Within r²SCAN, a neutral Au-on-Pd antisite in Zr4PdAu (P4/mmm) (24-atom cell) is found to have a near-Fermi-level density of states (DOS, window half-width ≈ 0.4 eV) of 0.613 states/eV per atom.

Within PBEsol+SOC, an ultrathin sheet of MnV2Br6 (C2/m) (layer number N = 1) (remark: not the ground state) is found to have a magnetic moment per atom of 1.22 μB/atom.

Within DFT-LDA, the (10-11) SnLiAs surface (R-3m) (slab thickness = 10.8 Å) is found to have an E_vac − E_VBM of 3.82 eV.

In2AgAu9 (P4/mmm) was studied in GGA-PBEsol, where its near-Fermi-level density of states (DOS, window half-width ≈ 0.4 eV) equals 0.317 states/eV per atom.

HfZrIr2W2 (Imm2) was studied in r²SCAN, where its B0 equals 247 GPa.

The (100) surface of BaSr2Zn4 (Immm) (6.6 Å film) was studied in HSE, where its near-Fermi-level density of states (DOS, window half-width ≈ 0.2 eV) equals 0.680 states/eV per atom.

Within PET-OMat-S+D3(BJ) (machine-learned potential), the neutral B interstitial (B_i) in Sb3Te2S (P-3m1) (48-atom host supercell, chemical potentials taken from the elemental phases) is found to have a formation energy of 1.80 eV.

When AuY2 (Pnma) is measured, the volume is 26.05 Å³/atom (293 K, diffraction). Within PET-OMAD-S (machine-learned potential), AuY2 (Pnma) is found to have a mean atomic volume of 25.4 A^3/atom.

Within r²SCAN, the (11-20) GaNiPtSc surface (P-6m2) (slab thickness = 4.1 Å) is found to have a specific surface energy of 1.60 J m-2.

Within r²SCAN, Ba2Cu3Se2O2 (I4/mmm) (remark: without LO-TO splitting) is found to have a highest-frequency Γ mode without LO–TO splitting of 416 cm-1.

Al2Hf6N (Fm-3m) was studied in r²SCAN, where its mean atomic volume equals 18.5 A^3/atom.

Sr3SbO6 (R-3) was studied in HSEsol, where its near-Fermi-level density of states (DOS, window half-width ≈ 0.4 eV) equals 0.568 states/eV per atom.